Computed values

- Hg2Ge2Sb3As (space group C2): r²SCAN average volume per atom 29.9 Å³ per atom
- O4 Sn1 Zn2 (space group Cmmm): HSE average volume per atom 11.8 Å³ per atom
- B1 InN, -1% [111] uniaxial strain: GFN1-xTB (tight binding) average volume per atom 14.3 Å³ per atom [measured: unstrained InN (P63mc): volume = 15.39 Å³/atom (diffraction)]
- Cd3 Ga1 In2 P3 Se3 (space group Cm), at a pressure of 1 GPa: r²SCAN average volume per atom 25.6 Å³ per atom